DFT results

rhombohedral Pb₄SnSe₃Te₂ in #166 by r2SCAN+rVV10 (remark: doubtful) -> electron effective mass 0.14 m_0
C14H24Si2 in C2/m, at 0.5 GPa by r2SCAN+D3(BJ) (remark: doubtful) -> electron effective mass 2.31 m_0
3R-molybdenum diselenide, +2% uniaxial strain along [0001], other dimensions held by GFN1-xTB (tight binding) (remark: doubtful: it relaxed to a cell whose proportions differ from the given one's by over 8%) -> electron effective mass 0.94 m_0; vs observed: MoSe2 (1H monolayer, P63/mmc): electron mass = 0.8 m_e (monolayer, temperature dependence of Shubnikov-de Haas oscillation amplitude)
triclinic SbPbF₇ in #2 by DFT-LDA -> electron effective mass 1.14 m_0
tetragonal MgPb₅O₆ in #99, at 3 GPa by rev-vdW-DF2 -> electron effective mass 0.31 m_0
monoclinic C₁₂H₁₆CdN₂S₈ in #12, +1.6% biaxial strain in the (010) plane by r2SCAN+D3(BJ) -> electron effective mass 1.91 m_0
NiAs-type magnesium telluride, +2% uniaxial strain along [11-20], other dimensions held by r2SCAN meta-GGA -> electron effective mass 0.29 m_0
Zr4Fe2Pt2SbAs3 in C2 by r2SCAN meta-GGA -> electron effective mass 0.50 m_0
low cristobalite (silica) by DFT (PBEsol) -> electron effective mass 0.54 m_0; vs observed: SiO2 (amorphous): electron mass = 0.5 m_e (film, tunnelling effective mass, thermally grown thin oxide, Fowler-Nordheim tunnelling)
triclinic Ag₄SiGeS₆ in #1 by AM05 -> electron effective mass 0.17 m_0
rhombohedral Zn₆S₃Se₂Te in #160 by MS0 -> electron effective mass 0.15 m_0
rhombohedral YGaB₂O₆ in #148 by TASK -> electron effective mass 1.24 m_0